NbRh [P4/mmm], (110) surface by PBE -> E_surf 2.42 J/m2
hexagonal LiLaP [P6₃/mmc] by BEEF-vdW -> maximum local moment m_max 0.20 μB, saturation magnetic polarisation Js 0.11 T, absolute value of the spin polarization at EF 7 %, ferromagnetic stabilization energy relative to the lowest competing magnetic order 9 meV per magnetic atom
orthorhombic Zr₂TaNb [Immm] by r2SCAN+rVV10 -> heat of formation 0.17 eV atom⁻¹
trigonal ThSnBr₆ [P3̄1c] by r2SCAN+rVV10 -> total magnetic moment per atom 0.00 μB per atom
orthorhombic TlCdBr₃ [Pnma] by r2SCAN+rVV10 -> volume per atom 29.4 Å³/atom; vs lab value: volume = 29.86 Å³/atom (diffraction)
iron Σ5(310) tilt boundary with boron and titanium impurities by PBE -> average segregation energy -1.57 eV per solute, embrittling potency -0.704 eV per solute, GB expansion δz 0.946 Å
monoclinic Li₈HgCd₃Cl₁₆ [Pm] by r2SCAN+rVV10 -> ρ_calc 3.38 g/cm3, E_coh 3.11 eV atom⁻¹
ZnTe:Li ([Li] = 10^20.3 cm⁻³, growth temperature 1000 °C, anion share 0.25) by r2SCAN -> log10 of the p-type carrier density in 1/cm³ 19.53, common logarithm of the solubility per cubic centimeter 20.57, chemical potential excess over saturation -0.0461 eV
Si(001) + 4 Ge (structure 601036) by PBEsol -> E_rel (start = 0) -0.59 eV
tetragonal YRu₂Ge₂ [I4/mmm] by r2SCAN+rVV10 -> volume per atom 17.5 Å³/atom; vs lab value: volume = 17.56 Å³/atom (diffraction)
SiO2: α-quartz with 1 O, 1 P and 3 H added, and 1 Si removed, in charge state +1, structure b2ddd7 by PBEsol -> E_rel (start = 0) -1.37 eV
triclinic Ba₂CuNiN₂ [P1̄] by r²SCAN -> heat of formation -0.53 eV atom⁻¹